Simulation summary

At the r2SCAN level, Fe6GeTe6S2 in C222 shows an energy by which FM order is favored over the best competing order of -263 meV per magnetic atom.

According to r2SCAN, Cd2GaF7 in P21/c, monoclinic has a K0 of 72 GPa.

At the r²SCAN+rVV10 level, the (01-13) surface of CdCl2 in P-3m1 shows a surface energy γ of 0.24 J/m².

According to r2SCAN, NaBiInF6 in F-43m, cubic has a root mean square Fermi velocity of 4.13 10⁵ m/s, an unscreened plasma frequency along a of 2.49 eV, a plasma frequency along the b axis of 2.49 eV and a c-axis plasma frequency of 2.49 eV.

According to r²SCAN+U, a (0001) slab of Ni2Cr2Ge2O9 in P-3c1, trigonal has a surface energy γ of 1.64 J/m².

At the r2SCAN level, a (100) slab of cubic tin tungstate shows a surface energy γ of 0.31 J/m².

According to PBEsol, ScMgRuAu in F-43m has a K0 of 129 GPa.

According to r2SCAN, Li7NbO6 in R3, rhombohedral has a K0 of 102 GPa.

According to Boltzmann equation in PET-MAD, on a structure that the potential relaxed and DFT didn't, Sc3RhO6 in R-3, rhombohedral (temperature: 300) has a wave-like tunneling fraction of κL at 300 K from the Boltzmann transport equation with a machine learning potential of 3.66 %, a four-phonon scattering fraction for heat-carrying phonons at 300 K (BTE, MLIP) of 2.6 %, a cutoff MFP giving half of the total lattice thermal conductivity at 300 K by the BTE with a machine-learned force field of 68.8 nm, a BTE-calculated a-axis lattice thermal conductivity κL at T = 300 K using a machine learning potential (MLP) of 16.58 W/(m K), a κph,b (300 K, MLIP + BTE) of 16.58 W/(m K) and a lattice contribution to the c-axis thermal conductivity at 300 K from Boltzmann transport theory with a machine learning potential (MLP) of 15.55 W/(m K).

At the r2SCAN level, Ni3ZnSi2 in P6/mmm, hexagonal shows a net magnetic moment μ of 0.00 μB/atom.

At the r2SCAN level, Sr3ScAs3 in Cmce, orthorhombic shows a density ρ of 4.11 g/cc, a signed distance to the hull of all other phases (positive above) of 43 meV/atom and an atomization energy per atom of 3.97 eV/atom.

According to r2SCAN, a (02-21) slab of TaMo2 in P-3m1, trigonal has a work function Φ of 4.06 eV.

At the r²SCAN+rVV10 level, AcTa2O6 in P4/mmm, tetragonal shows an unscreened plasma frequency along a of 3.43 eV, a plasma frequency along the b axis of 3.43 eV, a c-axis plasma frequency of 3.99 eV and a maximum plasma frequency over all directions of 3.99 eV.

According to HSE06, Zr4O5N2 in I4cm has a calculated band gap Eg of 3.59 eV.

At the r2SCAN level, a (0001) slab of SrBeSi in P63/mmc, hexagonal shows a work function Φ of 1.93 eV.

According to r²SCAN+U, Sr7Mn4O13 in P21/c has an E_f of -2.71 eV/atom.

At the Boltzmann equation in r²SCAN level, Mg2SnSiN4 in I-42m, tetragonal shows a wave-like tunneling fraction of the lattice thermal conductivity at 300 K from the Boltzmann transport equation with r2SCAN of 0.31 %, a lattice thermal conductivity anisotropy κ_max/κ_min at 300 K (r2SCAN) of 1.3, a lattice thermal conductivity along the least conductive direction at 300 K (r2SCAN) of 41.86 W/(m K), a mean phonon Γ/ω (r2SCAN, 300 K) of 0.3 % and an average lattice thermal conductivity at 300 K from the Boltzmann transport equation with r2SCAN of 49.34 W/(m K).

At the r2SCAN level, a (001) slab of Zn4Ga5Al3O16 in Pmma, orthorhombic (remark: may be polar) shows a surface energy γ of 2.01 J/m².

According to r²SCAN+rVV10, a (001) slab of (NO)(PF6) (nitrosonium hexafluorophosphate) in P21, monoclinic has an ionisation energy of 9.85 eV.

According to r2SCAN, HgAsP in P41212, tetragonal has a density ρ of 6.79 g/cc, a signed distance to the hull of all other phases (positive above) of 33 meV/atom and an atomization energy per atom of 2.21 eV/atom.

According to rev-vdW-DF2, Sn2SbTe in R-3m has an E_f of -0.13 eV/atom.

At the a model fitted to full electron-phonon transport (PBEsol, on bands fitted to HSE06's, with spin-orbit coupling) level, c-hafnium(IV) nitride shows an optimized power factor S²σ for electron doping (directional mean, model calibrated on full matrix elements) of 21 μW/(cm K²).

At the r2SCAN level, a (10-14) slab of ScGa(BO3)2 in R-3, rhombohedral shows a surface energy γ of 0.91 J/m².

According to r²SCAN+rVV10, Sr(NH2)2 in P21/c has a net magnetic moment μ of 0.00 μB/atom.

At the HSE06, with r²SCAN's spin-orbit correction and a shift set by hand level, GeS in R-3m (wavelength: 670, thickness: 2500, diameter: 30, bias: 5, gap: HSE06, bands: semilocal, shift: 0.5) (remark: with an input set by hand) shows a calculated photodiode band gap of 0.91 eV.

At the r2SCAN level, LuB12 (lutetium dodecaboride) in Fm-3m, cubic shows a K0 of 225 GPa. Experiment gives it a bulk modulus of 224.9 GPa (experimental value quoted from Czopnik et al.).

At the r2SCAN level, LuBO3 (lutetium borate) in Cmcm, orthorhombic shows a cell volume per atom of 10.4 A^3/atom. When LuBO3 (R-3c) is measured, the volume is 11.31 Å³/atom (diffraction).

According to r²SCAN+rVV10, CuAsS2 in Pnma, orthorhombic has a K0 of 46 GPa.

According to r²SCANh, RbSr10SnSb9 in Iba2, orthorhombic has an E_f of -1.15 eV/atom.

At the r2SCAN level, Ba3C4N2 in P21/c, monoclinic shows a K0 of 55 GPa.

At the r2SCAN level, a (210) slab of antiperovskite tetracobalt nitride shows a surface energy γ of 1.95 J/m².

At the Boltzmann equation in PET-MAD, on a structure that the potential relaxed and DFT didn't level, Ag2CdSiTe4 in I-42m, tetragonal (temperature: 300) shows a wave-like tunneling fraction of κL at 300 K from the Boltzmann transport equation with a machine learning potential of 6.30 %, a four-phonon scattering fraction for heat-carrying phonons at 300 K (BTE, MLIP) of 20.2 %, a cutoff MFP giving half of the total lattice thermal conductivity at 300 K by the BTE with a machine-learned force field of 64.8 nm, a BTE-calculated a-axis lattice thermal conductivity κL at T = 300 K using a machine learning potential (MLP) of 1.37 W/(m K), a κph,b (300 K, MLIP + BTE) of 1.37 W/(m K) and a lattice contribution to the c-axis thermal conductivity at 300 K from Boltzmann transport theory with a machine learning potential (MLP) of 1.26 W/(m K).